Simulation summary

| Formula | Symmetry | Theory | Vibrationally corrected r²SCAN volume at 300 K [Å3/atom] | experiment |
|---|---|---|---|---|
| orthorhombic NdBO₃ (neodymium borate) | Pnma | r²SCAN, at 300 K with vibrations | 11.92 | volume = 11.73 Å³/atom (diffraction) |
| hexagonal TmPt₂B | P6₂22 | r²SCAN, at 300 K with vibrations | 15.99 | - |
| orthorhombic Mo₄Ni₃Al₅B₄ | Pmmm | r²SCAN, at 300 K with vibrations | 11.59 | - |
| triclinic Nd₃Gd(BO₃)₄ | P1 | r²SCAN, at 300 K with vibrations | 12.27 | - |
| DyPdGa2 | Cmcm | r²SCAN, at 300 K with vibrations | 18.42 | - |
| LiScHf2N4 | I-4m2 | r²SCAN, at 300 K with vibrations | 11.33 | - |
| Th3Si2 | P4/mbm | r²SCAN, at 300 K with vibrations | 25.93 | volume = 25.50 Å³/atom (diffraction) |
| Na2AgP | Cmcm | r²SCAN, at 300 K with vibrations | 22.01 | - |
| orthorhombic Tm₃ScNi₈Sn₄ | Pmm2 | r²SCAN, at 300 K with vibrations | 16.83 | - |
| rhombohedral Ho₆WO₁₂ | R3̄ | r²SCAN, at 300 K with vibrations | 13.35 | volume = 13.48 Å³/atom (diffraction) |
| hexagonal MoP (molybdenum monophosphide) | P6̄m2 | r²SCAN, at 300 K with vibrations | 14.52 | volume = 14.35 Å³/atom (diffraction) |
| orthorhombic Ca₂ErGa₃ | Cmcm | r²SCAN, at 300 K with vibrations | 25.22 | - |
| cubic FeCoGaSi | F4̄3m | r²SCAN, at 300 K with vibrations | 11.17 | - |